We ran vdW-DF2 on cubic Mg₂Sn (remark: without LO-TO splitting) and found that its highest zone-center phonon is 213 cm-1. In experiments on it, the highest zone-centre phonon is 221 cm⁻¹ (antifluorite, ceramic, 300 K, Raman spectroscopy).